We ran DFT-r2SCAN on digallium pentatelluride (Ga$_2$Te$_5$) in I4/m, No. 87 and found that its average volume per atom is 32.8 A^3/atom.
When Ag$_2$HgSnS$_4$ in I$\bar{4}$2m, No. 121 is calculated with r2SCAN+rVV10, the average volume per atom is 24.3 A^3/atom.
We ran r2SCAN+U on Mn$_4$Mo$_3$O$_{13}$ in P$\bar{4}$3m, No. 215 and found that its net magnetic moment μ is 0.00 Bohr magnetons per atom.
We ran DFT-r2SCAN on tetragonal diplatinum silicide and found that its bulk elastic modulus is 228 GPa.
We ran DD-RSH-CAM with spin-orbit coupling on Fr3Bi2Cl9 in R3m and found that its calculated bandgap is 4.74 eV.
When EuNb$_3$S$_6$ in P6$_3$22, No. 182 is calculated with DFT-r2SCAN, the largest atomic magnetic moment is 6.65 μ_B, the volume magnetization μ$_{0M}$ is 0.00 T, the magnitude of the spin polarisation of the Fermi-level density of states is 0.0 % and the energy change from FM to the most stable non-FM ordering is -7 meV per magnetic atom.
When BaMnZnAs$_2$ in P4/nmm, No. 129 is calculated with DFT-HSE06, the calculated direct band gap is 0.65 eV.
When ZrIn in P4/mmm, No. 123 is calculated with DFT-r2SCAN, the shear modulus μ is 55 GPa and the tensile modulus is 140 GPa.
We ran DFT-PBE on Si$_7$C in I$\bar{4}$2m, No. 121 and found that its shear modulus μ is 75 GPa and its tensile modulus is 183 GPa.
When V$_6$Co$_5$Ge$_5$ in I$\bar{4}$, No. 82 is calculated with DFT-r2SCAN, the average volume per atom is 13.4 A^3/atom.
We ran DFT-r2SCAN on SrCaAu$_2$Si$_2$ in P$\bar{6}$m2, No. 187 and found that its heat of formation is -0.71 eV per atom.
We ran DFT-r2SCAN on KCaSb in F$\bar{4}$3m, No. 216 and found that its net magnetic moment μ is 0.00 Bohr magnetons per atom.
We ran r2SCAN+U on lithium magnesium orthosilicate (Li$_2$MgSiO$_4$) in I$\bar{4}$2m, No. 121 and found that its heat of formation is -2.86 eV per atom.
When Bi$_2$PtO$_2$S$_2$ in Cmcm, No. 63 is calculated with r2SCAN+D4, the density is 8.68 g/cm^3 and the density of states at the Fermi level is 0.073 per eV per atom.
We ran DFT-r2SCAN on HfTa$_3$C$_4$ in Pm$\bar{3}$m, No. 221 and found that its net magnetic moment μ is 0.00 Bohr magnetons per atom.
When Ta$_2$PdSi in I4/mcm, No. 140 is calculated with DFT-PBE, the density is 12.73 g/cm^3, the energy above the convex hull of competing phases is 214 meV/atom, the atomisation energy per atom is 6.49 eV per atom and the density of states at the Fermi level is 0.86 per eV per atom.
When wurtz-kesterite Li$_2$CoSnS$_4$ is calculated with DFT-r2SCAN, the density is 3.13 g/cm^3, the energy above the convex hull of competing phases is -3 meV/atom and the atomisation energy per atom is 3.79 eV per atom. As measured, Li2CoSnS4 (Pc) has a density of 3.139 g/cm³ (monoclinic, calculated from X-ray cell).
We ran DFT-r2SCAN on NaBF4 in I-4 and found that its average volume per atom is 12.2 A^3/atom. In the lab, NaBF4 (Cmcm) shows a volume of 12.11 Å³/atom (diffraction).
We ran DFT-r2SCAN on NdZnSbO in P4/nmm, No. 129 and found that its average volume per atom is 20.8 A^3/atom.
When Na$_2$LiAs in P6$_3$/mmc, No. 194 is calculated with a fit to the RPA's screening (on r2SCAN's bands), the range-separation parameter μ is 1.03 Å⁻¹.
We ran HSEsol on TlGe$_3$SbTe$_5$ in R3m, No. 160 and found that its calculated bandgap is 0.56 eV.
We ran DFT-r2SCAN on K$_3$Ni$_2$O$_4$ in Cmcm, No. 63 and found that its net magnetic moment μ is 0.11 Bohr magnetons per atom.
When tetragonal PTO in P4mm, No. 99 is calculated with DFT-PBE, the average volume per atom is 14.1 A^3/atom. Experimentally, it has a volume of 12.62 Å³/atom (298 K, diffraction).
When FeSnSe$_2$ in P4/nmm, No. 129 is calculated with DFT-PBE, the density is 5.26 g/cm^3, the energy above the convex hull of competing phases is 71 meV/atom, the atomisation energy per atom is 3.64 eV per atom and the density of states at the Fermi level is 0.24 per eV per atom.
We ran DFT-r2SCAN on Ca$_2$Ag$_3$Pb in P$\bar{6}$m2, No. 187 and found that its net magnetic moment μ is 0.00 Bohr magnetons per atom.
We ran r2SCAN+rVV10 on potassium hexachloroniobate(V) (KNbCl$_6$) in P312, No. 149 and found that its density is 2.38 g/cm^3 and its atomisation energy per atom is 3.70 eV per atom.
When Ta3Cr3SiP2 in P-62m is calculated with the learned potential PET-OMATPES, at its own relaxed structure and not DFT's, the MLIP-optimized volume is 13.42 A^3/atom, the formation energy (MLIP relaxation, no DFT) is -0.657 eV per atom and the distance to the convex hull for the structure optimised solely with a machine-learnt potential is 12 meV/atom.
When ZnMnN$_2$ in P1, No. 1 is calculated with DFT-r2SCAN, the net magnetic moment μ is 0.00 Bohr magnetons per atom.
We ran DFT-HSE06 on cubic cesium germanium triiodide and found that its calculated direct band gap is 0.71 eV. Experimentally, CsGeI3 (R3m) has a band gap of 1.6 eV.
When Bi2MoO6 in Pca21 is calculated with r2SCAN+U, the calculated bandgap is 2.46 eV. As measured, it has a band gap of 2.68 eV (powder, UV-visible absorption edge).
When zinc sulphate (ZnSO$_4$) in Pc, No. 7 is calculated with DFT-PBE, the density is 2.84 g/cm^3, the energy above the convex hull of competing phases is -60 meV/atom and the atomisation energy per atom is 4.18 eV per atom. Measurements on ZnSO4 (Pnma) find a cohesive energy of 2389 kJ/mol, or 4.1267 eV per atom (standard enthalpy of atomisation at 298 K). Measurements on ZnSO4 (orthorhombic, Pnma) find a density of 3.8 g/cm³ (298 K).
We ran DFT-r2SCAN on SrIr3Sn4 in P4/mmm and found that its bulk elastic modulus is 120 GPa.